Simulation summary

Crystal; Symmetry; System; Method; Net moment [μB/atom]; observed
Ni3Co; P63/mmc; (0001) biaxial strain, ε = +1.2%; DFT-HSE06; 1.1; unstrained Ni3Co (alloy, Fm-3m): saturation moment per atom = 0.9625 μB (magnetic induction)
Mn2Mg5Ga; Pbam; -; MS0; 0.9; -
UIr3B2; P6/mmm; -; OFR2; 0.3; -
Fe4PtPdNi2; Cmmm; under an applied pressure of 2.5 GPa; r2SCAN+rVV10; 1.8; -
NiAs-type CrTe; P63/mmc; -; MS0; 2.0; saturation moment per atom = 1.25 μB
MnPt2; I41/amd; -; DFT-PBEsol; 0.0; -
NaFe2Sb2; I4/mmm; +1.6% uniaxial strain along [100], other dimensions held; DFT-PBEsol; 0.8; -
Pb2FeBiO6; Fm-3m; in the Ba2FeBiO6 lattice; LAK; 0.3; -